Calculated properties

Crystal  Space group  Case  measured  Method  Remark  Result
W6IrPt  P4/mmm  -  -  MACE-MPA-0 (machine-learned potential)  -  C44 81.44 GPa; VRH Poisson's ratio 0.391; longitudinal acoustic velocity (polycrystalline average) 4.353 km s⁻¹; polycrystalline shear wave velocity 1.843 km s⁻¹; θ_D from the mean sound velocity 248.2 K
PbO  -  2D sheet  -  GLLB-SC  -  average electron effective mass 0.43 mₑ
MgSnN2  I-42d  -  -  DFT-PBE  doubtful  ε_s 10.8
Ca2NCl  P-3m1  -  -  HSE06@PBE  -  calculated energy band gap 3.36 eV
ordered Si0.5Ge0.5  I-4m2  -  -  RPBE  -  electronic DOS in a window of about ±0.2 eV centered on the Fermi energy 0.364 states/eV per atom; average Fermi velocity 13.20 10⁵ m/s
ordered Ge0.3Si0.7  R3m  -1.6% biaxial strain in the (010) plane  -  DFT-PBEsol  -  energy difference ΔE with respect to the unstrained lattice 6.575 meV atom⁻¹; mean in-plane stress (negative in compression) -3.174 GPa
AuSe  P63mc  -  AuSe (C2/m): volume 23.11 Å³/atom (diffraction)  PBE+D4  -  cell volume per atom 25.0 Å³ per atom
ZrSi  F-43m  at 12 GPa  ZrSi (Cmcm) at ambient pressure: volume 17.49 Å³/atom (diffraction)  DFT-PBEsol  -  cell volume per atom 23.4 Å³ per atom
Ni3Al7  Im-3m  -  -  MACE-MPA-0 (machine-learned potential)  -  bulk modulus B_0 118 GPa
HfPbSi4N8  Pm  -  -  DFT-PBEsol  -  cell volume per atom 12.3 Å³ per atom
Y3Pt4  R-3  -  -  DFT-PBEsol  -  cell volume per atom 19.9 Å³ per atom
Ba2SnTiO6  Fm-3m  +1% biaxial strain in the (001) plane  -  DFT-PBE  -  ε_s 43.9
tetragonal WO3  P4/nmm  -4.5% biaxial strain in the (110) plane, other dimensions held  -  DFT-PBE  -  energy difference ΔE with respect to the unstrained lattice 99.90 meV atom⁻¹; mean in-plane stress (negative in compression) -28.35 GPa
Mg2ZnSTe2  P3m1  on the lattice of Cd2ZnSTe2  -  DFT-PBE  -  average nearest-neighbor distance 2.642 angstrom; average distance from the Mg site to its 4 nearest neighbors 2.756 angstrom
TiS2  P-3m1  -  -  DFT-PBEsol  -  electronic DOS g(E_F) 0.191 states/eV per atom; average Fermi velocity 3.288 10⁵ m/s
corundum-type In2O3  R-3c  -  formation enthalpy -925.92 kJ/mol (α, 298 K)  DFT-PBE  -  E_f -1.55 eV/atom
Ba2ZrHfO6  P4/mmm  started as P4/mmm  -  DFT-PBE  -  calculated lowest direct band-gap energy E_dir 3.485 eV
In2AlSb3  I-4m2  -  -  PBE+D3(BJ)  -  cell volume per atom 33.1 Å³ per atom
PtPdTe4  P2/m  +2% biaxial strain in the (001) plane, other dimensions held  -  PET-MAD-S 1.6 (machine-learned potential)  -  energy difference ΔE with respect to the unstrained lattice 5.444 meV atom⁻¹; mean in-plane stress (negative in compression) 1.658 GPa
ordered GaSe0.5S0.5  P6_3mc  +2% uniaxial strain along [1-100]  -  HSE06@PBE  -  calculated lowest direct band-gap energy E_dir 1.785 eV
rock-salt CaS  Fm-3m  +0.75% biaxial strain in the (001) plane  -  WC  -  orientationally averaged effective hole mass (harmonic average) 0.491 mₑ
KScSn2O6  Amm2  -  -  DFT-HSE06  -  calculated lowest direct band-gap energy E_dir 3.313 eV
NiCu  Cmmm  -  -  PET-OMat-S (machine-learned potential)  -  cell volume per atom 11.2 Å³ per atom
ordered Sn0.25Si0.75O2  P2/m  -  -  DFT-PBE  -  average electron effective mass 0.39 mₑ
MnVNP  Cc  -  -  DFT (LDA)  -  E_f -0.86 eV/atom
cristobalite-type BAsO4  -  -  volume 11.26 Å³/atom (diffraction)  WC  -  cell volume per atom 11.6 Å³ per atom
WMo3  Cmmm  -3% uniaxial strain along [010]  -  EAM (force field)  -  cell volume per atom 15.6 Å³ per atom
CuSe  P6_3mc  -  CuSe (P63/mmc): volume 19.31 Å³/atom (diffraction)  PBE+D3(BJ)  -  cell volume per atom 19.9 Å³ per atom
AuS  P6_3mc  -  -  PW91  -  cell volume per atom 22.8 Å³ per atom
MoSeTe  -  sheet, on the lattice of HfSeTe  -  DFT-r2SCAN  doubtful  workfunction 5.11 eV
Sc4InN5  R-3m  -1.5% uniaxial strain along [11-20]  -  DFT-r2SCAN  -  cell volume per atom 11.6 Å³ per atom
Nb2O5  Pbam  +0.75% biaxial strain in the (010) plane  unstrained Nb2O5 (orthorhombic T-phase, Pbam): band gap 3.42 eV (powder, UV-vis spectroscopy)  HSE06@PBE  -  calculated lowest direct band-gap energy E_dir 4.366 eV